How well do first-principles methods describe beta-Sn (I41/amd)?

Cohesive energy: calculated: PBE 3.13 eV/atom; r²SCAN+rVV10 3.39 eV/atom; r²SCAN 3.13 eV/atom; the RPA on formation and cohesion (on r²SCAN's orbitals) 3.27 eV/atom | expt.: 3.12 eV per atom (sublimation energy); 3.14 eV per atom (0 K); 301.2 kJ/mol, or 3.122 eV per atom (sublimation enthalpy at 298 K)
Superconducting temperature: calculated: PBEsol + spin-orbit coupling 2.8 K; r²SCAN, by Allen and Dynes formula 3.7 K; PBEsol + spin-orbit coupling, by Allen and Dynes formula 3.2 K; Eliashberg theory (on r²SCAN's linear response, with PBEsol's spin-orbit correction), by isotropic Eliashberg theory 3.5 K; r²SCAN 3.3 K; r²SCAN, by McMillan's formula 3.6 K; PBEsol + spin-orbit coupling, by McMillan's formula 3.1 K | expt.: 3.71 K; 3.72 K (bulk)
Thermal expansion at 300 K: calculated: r²SCAN 21 10⁻⁶/K | expt.: 23 10⁻⁶/K (body-centered tetragonal, 293 K)
C11: calculated: r²SCAN 81.36 GPa; PBEsol 63.81 GPa; MACE-MPA-0 (machine-learned potential) 69.4 GPa; PET-OMAD-S (machine-learned potential) 66.64 GPa; LDA 84.18 GPa | expt.: 75.3 GPa (tetragonal, single crystal, 288 K, adiabatic); 73.5 GPa (tetragonal, single crystal, 298 K, adiabatic)
Young's modulus: calculated: LDA 64.26 GPa; PBEsol 39.91 GPa; r²SCAN+rVV10 68 GPa; r²SCAN 66 GPa; MACE-MPA-0 (machine-learned potential) 33.32 GPa; PET-OMAD-S (machine-learned potential) 32.96 GPa | expt.: 44.3 GPa (298 K, commercially pure)
Debye temperature: calculated: r²SCAN 208 K | expt.: 200 K (compiled low-temperature limit); 199 K (white, calorimetric)
C44: calculated: PET-OMAD-S (machine-learned potential) 17.01 GPa; MACE-MPA-0 (machine-learned potential) 6.83 GPa; r²SCAN 26.45 GPa; PBEsol 22.07 GPa; LDA 26.43 GPa | expt.: 22 GPa (tetragonal, single crystal, 293 K); 21.9 GPa (β, 301 K); 21.93 GPa (white tin, single crystal, 288 K)
Grüneisen parameter at 300 K: calculated: r²SCAN 2.27 | expt.: 2.03
C66: calculated: r²SCAN 30.8 GPa | expt.: 22.65 GPa (tetragonal, single crystal, 293 K, adiabatic); 22.7 GPa (tetragonal, single crystal, 298 K, adiabatic)
C13: calculated: LDA 37.35 GPa; PET-OMAD-S (machine-learned potential) 30.63 GPa; r²SCAN 34.17 GPa; MACE-MPA-0 (machine-learned potential) 26.65 GPa; PBEsol 33.58 GPa | expt.: 35.78 GPa (β-Sn (white), 300 K); 39.1 GPa (β (body-centered tetragonal)); 44 GPa (single crystal, ultrasonic)